{"compound": "Co3Ge", "space_group": "Pm-3m, cubic", "method": "PET-OMat-S (machine-learned potential)", "bulk modulus [GPa]": 169}
{"compound": "FeNi", "space_group": "R-3m, rhombohedral", "method": "r2SCAN", "volume [Å³/atom]": 11.2, "experiment": "FeNi (P4/mmm): volume 11.49 Å³/atom (diffraction)"}
{"compound": "NbIr2", "space_group": "P6/mmm, hexagonal", "method": "MACE-MPA-0 (machine-learned potential)", "remark": "without LO-TO splitting", "highest zone-center phonon frequency [cm-1]": 188}
{"compound": "Ag2SiS3", "space_group": "P2_1/c, monoclinic", "system": "+1% axial strain in the [010] direction", "method": "GW (G0W0@r²SCAN)", "calculated band gap [eV]": 2.49}
{"compound": "Li2ReI6", "space_group": "P-31m, trigonal", "method": "rVV10", "remark": "not the ground state", "elastic constant C44 [GPa]": 3.92, "largest spin moment on one atom [μB]": 2.173, "Poisson's ratio (Hill average)": 0.292}
{"compound": "C6Cl6", "space_group": "P2_1/c, monoclinic", "system": "(100) biaxial strain, ε = +1%", "method": "r²SCAN+D3(BJ)-ATM", "volume [Å³/atom]": 18.7}
{"compound": "Tl6WO12", "space_group": "R-3, rhombohedral", "method": "PBEsol", "formation energy [eV/atom]": -1.07}
{"compound": "BaLaFeSnO6", "space_group": "Pc, monoclinic", "method": "HSE06", "remark": "not the ground state", "calculated band gap [eV]": 3.22}